Computed values

Task: estimate the RPA result for B2 RuGa (on the r2SCAN structure).
Answer: formation energy -0.3 eV/atom
When RuGa (Pm-3m) is measured, the formation enthalpy is -70.8 kJ/mol, or -0.3669 eV/atom (powder, high-temperature direct synthesis calorimetry).

Task: estimate the PBE result for EuZn2P2 (P-3m1, no. 164).
Answer: formation energy -0.7 eV/atom

Task: estimate the r²SCAN+rVV10 result for beta-K2SO4-type Ba2SiO4.
Answer: formation energy -3.3 eV/atom
As measured, Ba2SiO4 (Pnma) has a formation enthalpy of -544.8 kcal/mol.

Q: What does HSE06 give for B2 HfRh?
A: The formation energy is -1.0 eV/atom.
Experiment gives it a formation enthalpy of -191.6 kJ/mol (experimental value quoted from Topor and Kleppa).

Q: What does r²SCAN+rVV10 give for MnGa4 (Im-3m, no. 229)?
A: The formation energy is -0.1 eV/atom.

Task: estimate the BLYP result for D022 NbAl3.
Answer: formation energy -0.4 eV/atom

Task: estimate the vdW-DF-cx result for K2FeGe3Se8 (P21, no. 4).
Answer: formation energy -0.5 eV/atom

Q: What does HSEsol give for rocksalt CsH (Fm-3m, no. 225)?
A: The formation energy is -0.2 eV/atom.
As measured, it has a formation enthalpy of -0.293 eV/atom (rock-salt).